YNiB2C2 (I4/mmm) / PBE / lattice parameter a 7.613 Å / lattice parameter c 7.952 Å
monoclinic ordered In0.25Ga0.25Al0.5N (Pm, no. 6), ε_biax = -1% in the (001) plane / PBE / lattice parameter a 5.213 Å / b 3.214 Å / lattice parameter c 5.725 Å / crystallographic density D_x 5.099 g/cm^3 / ⟨d_NN⟩ 1.929 Å / smallest first-neighbour distance of indium 2.101 Å
monoclinic Al5Ru3Mo3 (Cm, no. 8), ε_biax = +1.2% in the (001) plane / PBEsol / lattice parameter a 8.904 Å / b 3.911 Å / lattice parameter c 9.620 Å / crystallographic density D_x 7.476 g/cm^3 / ⟨d_NN⟩ 2.588 Å / smallest first-neighbour distance of ruthenium 2.509 Å
zinc-blende AlP (F-43m), at 3 GPa / PBEsol / lattice parameter a 5.409 Å / crystallographic density D_x 2.433 g/cm^3 / ⟨d_NN⟩ 2.342 Å / smallest first-neighbour distance of aluminum 2.342 Å / first-shell Al bond distance (max.) 2.342 Å / volume strain ε_V -3.181 %; vs observed: AlP (cubic, F-43m) at ambient pressure: a = 5.451 Å, density = 2.4 g/cm³ (300 K)
W2MoO9 (P-3m1) / PBEsol / lattice parameter a 5.377 Å / lattice parameter c 6.585 Å / crystallographic density D_x 6.119 g/cm^3 / ⟨d_NN⟩ 1.899 Å
trigonal ordered SnS1.5Se0.5 (P3m1, no. 156) / PBE+D3(BJ) / lattice parameter a 3.709 Å / lattice parameter c 11.76 Å / crystallographic density D_x 4.891 g/cm^3 / ⟨d_NN⟩ 2.612 Å / smallest first-neighbour distance of tin 2.592 Å / first-shell Sn bond distance (max.) 2.688 Å
orthorhombic CoLi2Cl4 (Cmmm, no. 65), uniaxial strain ε = +0.5% along [010] / PBEsol / lattice parameter a 7.153 Å / b 10.10 Å / lattice parameter c 3.561 Å / crystallographic density D_x 2.771 g/cm^3 / ⟨d_NN⟩ 2.441 Å / smallest first-neighbour distance of cobalt 2.406 Å; vs observed: CoLi2Cl4 (low temperature orthorhombic, Cmmm): a = 7.139, b = 10.19, c = 3.594 Å (3.5 K, neutron powder diffraction, on the paper's own axes)
orthorhombic Fe11TiErC (Imm2, no. 44) / PBE / lattice parameter a 4.798 Å / b 8.530 Å / lattice parameter c 8.473 Å
tetragonal yttrium orthotantalate (YTaO4) (P-4m2, no. 115), under 7.5 GPa / PBEsol / lattice parameter a 3.515 Å / lattice parameter c 5.242 Å / crystallographic density D_x 8.561 g/cm^3 / ⟨d_NN⟩ 2.087 Å / smallest first-neighbour distance of oxygen 2.014 Å / first-shell O bond distance (max.) 2.514 Å; vs observed: YTaO4 (phase not stated) at ambient pressure: density = 7.5 g/cm³ (Nb-activated phosphor)
orthorhombic silicon dioxide (SiO2) (Ima2, no. 46), ε_biax = -1% in the (001) plane / PBEsol / lattice parameter a 9.766 Å / b 8.529 Å / lattice parameter c 5.134 Å / crystallographic density D_x 1.867 g/cm^3 / ⟨d_NN⟩ 1.614 Å / smallest first-neighbour distance of oxygen 1.606 Å; vs observed: unstrained SiO2 (hexagonal quartz-like): density = 2.65 g/cm³
rhombohedral TaCo3Li2O8 (R-3m, no. 166), uniaxial strain ε = -1% along [0001] / PBEsol / lattice parameter a 5.784 Å / lattice parameter c 13.73 Å / crystallographic density D_x 6.256 g/cm^3 / ⟨d_NN⟩ 1.906 Å / smallest first-neighbour distance of oxygen 1.892 Å / first-shell O bond distance (max.) 1.993 Å
monoclinic ordered Mg0.5Hg0.5Te5 (C2/m, no. 12) / PBEsol / lattice parameter a 10.87 Å / b 8.013 Å / lattice parameter c 8.980 Å / crystallographic density D_x 6.599 g/cm^3 / ⟨d_NN⟩ 2.833 Å / lattice parameter β (conventional cell) 105.0 deg
rhombohedral indium gallium zinc oxide (InGaZnO4) (R3m, no. 160) / PBEsol / lattice parameter a 3.318 Å / lattice parameter c 25.80 Å / crystallographic density D_x 6.359 g/cm^3 / ⟨d_NN⟩ 1.985 Å / smallest first-neighbour distance of gallium 1.915 Å / first-shell Ga bond distance (max.) 1.974 Å; vs observed: InGaZnO4 (amorphous): density = 5.9 g/cm³ (film, X-ray reflectivity)
cubic lead zirconium oxide, initialized in Pm-3m symmetry / r²SCAN / lattice parameter a 4.161 Å / crystallographic density D_x 7.982 g/cm^3 / ⟨d_NN⟩ 2.253 Å / shortest interatomic distance involving Pb 2.943 Å; vs observed: a = 4.15 Å (cubic, 573 K), density = 7.9826 g/cm³ (cubic perovskite, 520 K, X-ray density from lattice constant)
monoclinic Cu5Mn (P2/m, no. 10) / PBE / lattice parameter a 4.481 Å / b 2.604 Å / lattice parameter c 6.347 Å / crystallographic density D_x 8.356 g/cm^3 / ⟨d_NN⟩ 2.574 Å / lattice parameter β (conventional cell) 90.36 deg
tetragonal BiTb2O2 (I4/mmm, no. 139) / PBE / lattice parameter a 3.924 Å / lattice parameter c 13.65 Å / crystallographic density D_x 8.831 g/cm^3 / ⟨d_NN⟩ 2.526 Å / smallest first-neighbour distance of oxygen 2.257 Å / first-shell O bond distance (max.) 2.257 Å; vs observed: a = 3.896, c = 13.317 Å (ThCr2Si2 type)
SnSi3Ge4 (P-43m) / PBEsol / lattice parameter a 5.688 Å / crystallographic density D_x 4.453 g/cm^3 / ⟨d_NN⟩ 2.447 Å / smallest first-neighbour distance of germanium 2.429 Å / first-shell Ge bond distance (max.) 2.573 Å
BC8 germanium, under 2 GPa / PBEsol / lattice parameter a 6.883 Å / crystallographic density D_x 5.917 g/cm^3 / ⟨d_NN⟩ 2.448 Å / smallest first-neighbour distance of germanium 2.448 Å / first-shell Ge bond distance (max.) 2.472 Å / volume strain ε_V -2.830 %; vs observed: Ge (BC8, Ia-3): a = 6.932 Å (298 K, metastable, recovered from high pressure, powder X-ray diffraction); Ge (δ, cubic, Ia-3): density = 5846 kg/m³ (metastable, decompressed from high pressure)
orthorhombic Sn4Rh2Eu (Cmcm, no. 63) / PBE+U / lattice parameter a 16.57 Å / b 6.437 Å / lattice parameter c 6.004 Å
monoclinic ordered HfS0.5SeTe0.5 (Cm, no. 8), uniaxial strain ε = -1.2% along [001] / PBE+D3(BJ) / lattice parameter a 25.70 Å / b 3.740 Å / lattice parameter c 6.375 Å / crystallographic density D_x 7.509 g/cm^3 / ⟨d_NN⟩ 2.648 Å / smallest first-neighbour distance of sulfur 2.529 Å
NbW (Cmmm) / PBEsol / lattice parameter a 3.205 Å / b 4.516 Å / lattice parameter c 4.541 Å / crystallographic density D_x 13.98 g/cm^3 / ⟨d_NN⟩ 2.769 Å / shortest interatomic distance involving W 2.769 Å
orthorhombic Co2Os4Mo9 (Cmm2, no. 35) / PBE / lattice parameter a 13.38 Å / b 13.45 Å / lattice parameter c 4.933 Å
monoclinic Ta2ScLaO8 (Cm, no. 8), ε_biax = +2% in the (001) plane / PBEsol / lattice parameter a 15.25 Å / b 3.974 Å / lattice parameter c 5.442 Å / crystallographic density D_x 6.808 g/cm^3 / ⟨d_NN⟩ 1.991 Å / smallest first-neighbour distance of lanthanum 2.395 Å
orthorhombic FeNO4 (Cmcm, no. 63) / PBE+U / lattice parameter a 4.968 Å / b 7.713 Å / lattice parameter c 6.300 Å
trigonal ordered Sc0.25Ga0.5Al0.25N (P3m1, no. 156), under 4 GPa / PBE / lattice parameter a 3.241 Å / lattice parameter c 10.47 Å / crystallographic density D_x 4.661 g/cm^3 / ⟨d_NN⟩ 1.950 Å / smallest first-neighbour distance of aluminum 1.877 Å / first-shell Al bond distance (max.) 1.944 Å
orthorhombic Fe10GdSi2 (Immm, no. 71) / PBE+U / lattice parameter a 4.733 Å / b 8.332 Å / lattice parameter c 8.386 Å
GeBi2Se2Te2, free-standing 2D crystal / PBEsol / lattice parameter a 4.151 Å / ⟨d_NN⟩ 2.911 Å / thickness between the outermost atoms 10.71 Å
orthorhombic Ta2Se5 (Cmmm, no. 65) / PBE / lattice parameter a 5.166 Å / b 15.57 Å / lattice parameter c 5.006 Å / crystallographic density D_x 6.240 g/cm^3 / ⟨d_NN⟩ 2.517 Å / smallest first-neighbour distance of tantalum 2.479 Å
WMoO6 (P21/m), +1.5% biaxial strain in the (001) plane / rev-vdW-DF2 / lattice parameter a 3.898 Å / b 3.794 Å / lattice parameter c 13.89 Å / crystallographic density D_x 6.074 g/cm^3 / ⟨d_NN⟩ 1.791 Å / smallest first-neighbour distance of oxygen 1.685 Å
rhombohedral ordered In1.5Al0.5O3 (R3, no. 146), ε_biax = -0.8% in the (0001) plane / PBE / lattice parameter a 5.348 Å / lattice parameter c 14.36 Å / crystallographic density D_x 6.545 g/cm^3 / ⟨d_NN⟩ 2.009 Å / smallest first-neighbour distance of oxygen 1.926 Å / first-shell O bond distance (max.) 2.301 Å
rock-salt lead(II) selenide (Fm-3m, no. 225), ε_biax = -1% in the (111) plane / PBEsol / lattice parameter a 6.085 Å / crystallographic density D_x 8.441 g/cm^3 / ⟨d_NN⟩ 3.042 Å / smallest first-neighbour distance of selenium 3.042 Å / first-shell Se bond distance (max.) 3.042 Å / out-of-plane strain normal to (111) 1.087 %; vs observed: unstrained PbSe (clausthalite, cubic, Fm-3m): density = 8.1 g/cm³ (single crystal); unstrained PbSe (halite, Fm-3m): a = 6.124 Å (298 K)
tetragonal Al3Ag2Ni (P4/mmm, no. 123), ε_biax = -0.75% in the (001) plane / PBE / lattice parameter a 2.932 Å / lattice parameter c 10.55 Å / crystallographic density D_x 6.511 g/cm^3 / ⟨d_NN⟩ 2.665 Å / smallest first-neighbour distance of aluminum 2.503 Å / first-shell Al bond distance (max.) 2.932 Å